How well do first-principles methods describe Rb2CoBr4 (Pnma)?

### Volume
| source | value | notes |
|---|---|---|
| r²SCAN+U+rVV10 | 34.06 Å³/atom | calculated |
| expt. | 35.06 Å³/atom | 200 K, diffraction |
| expt. | 35.46 Å³/atom | 293 K, diffraction |